Calculated properties

Formula, Symmetry, System, Theory, Remark, Result, measured
Pb2 S3 Sn1, Pmmn, -1% biaxial strain in the (001) plane, rMS-RPBEl, -, volume per atom 27 Å³/atom, -
BaPd2S4, P21/m, +1.6% biaxial strain in the (001) plane, PBE0-1/3, -, calculated electronic band gap 3.1 eV, -
C6H4BrNO, P2_1/c, -, HSE06+D3, -, lattice constant a 15.06 Å; unit-cell edge length b 6.241 Å; lattice constant c 6.934 Å; density ρ 1.909 g/cm3; average nearest-neighbor distance 1.212 Å; β angle of the conventional unit cell 96.91 deg, "a = 15.06 Å (290 K, X-ray diffraction, on the paper's own axes)"
Pd7Ge, Fm-3m, +2.4% biaxial strain in the (001) plane, optPBE-vdW, -, electronic density of states near the Fermi level (within about 0.2 eV) 1.335 states/eV per atom; strain-induced change in total energy 4.144 meV atom⁻¹; ⟨σ∥⟩ (tension positive) 1.771 GPa, -
tungsten dioxide (WO2), Pbcn, on the lattice of TiO2, HSE06 hybrid DFT, -, electronic density of states near the Fermi level (within about 0.4 eV) 0.152 states/eV per atom, -
Al8 Fe4 La1, I4/mmm, -0.75% biaxial strain in the (001) plane, r2SCAN+rVV10, -, electronic density of states near the Fermi level (within about 0.4 eV) 0.511 states/eV per atom; spin polarization P close to the Fermi level -41.38 %; largest single-site spin moment (m_max) 2.037 μB, -
wurtzite-stannite MgCu2SiS4, -, +0.75% biaxial strain in the (100) plane, HSE06 hybrid DFT, -, volume per atom 19 Å³/atom, "unstrained MgCu2SiS4 (Pmn21): volume = 18.83 Å³/atom (293 K, diffraction)"
Ag1 Mn1 Se4 Sn1, Imma, -, DFT (PBEsol), -, net spin moment 0.4 μ_B/atom, -
BaSrPb, P4/nmm, on the lattice of BaCaPb, HSE06 hybrid DFT, -, elastic modulus C33 56.57 GPa; elastic modulus C44 11.82 GPa; Poisson's ratio (Voigt–Reuss–Hill average) 0.289; polycrystalline P-wave velocity 2.940 km s⁻¹; vt (polycrystal) 1.601 km s⁻¹; θD from elastic constants 155.3 K, -
Mg3 Ni6 Ta1 V2, Cmmm, -, r2SCAN meta-GGA, -, density ρ 7.519 g/cm3; average nearest-neighbor distance 2.533 Å; lattice constant a 3.843 Å; unit-cell edge length b 11.50 Å; lattice constant c 7.076 Å; mean bond length between the Mg site and its 12 nearest neighbours 2.677 Å, -
C2 I4 O2 Pt2, C2/c, "-2.25% biaxial strain in the (001) plane, other dimensions held", r2SCAN+D3(BJ), -, average nearest-neighbor distance 1.878 Å; min. Pt–1NN distance 1.845 Å; maximum first-shell bond length around platinum 1.845 Å, -
Co4 Fe1 Ga3, R-3m, -3% biaxial strain in the (0001) plane, DFT (PBEsol), -, lattice constant a 3.873 Å; lattice constant c 20.16 Å; density ρ 9.527 g/cm3; average nearest-neighbor distance 2.385 Å; min. Fe–1NN distance 2.379 Å; maximum first-shell bond length around iron 2.505 Å, -
Mo15 W1, Pm-3m, -, r2SCAN meta-GGA, -, lattice constant a 6.302 Å; density ρ 10.77 g/cm3; average nearest-neighbor distance 2.728 Å, -
As1 Co1 O4, P2/m, -, rev-vdW-DF2, -, hole effective mass (harmonic mean over directions) 3.698 m₀; polycrystalline shear modulus in the Voigt-Reuss-Hill approximation 52.48 GPa; Young's modulus E in the Hill approximation 128.7 GPa; Poisson's ratio (Voigt–Reuss–Hill average) 0.226, -
Mo1 Se4 Te4 W3, Cm, +2% uniaxial strain along [100], r2SCAN+D3(BJ), doubtful, hole effective mass (harmonic mean over directions) 1.249 m₀, -
As1 Fe2 Ni9, P4/mmm, at 7.5 GPa, optPBE-vdW, -, volume per atom 11 Å³/atom, -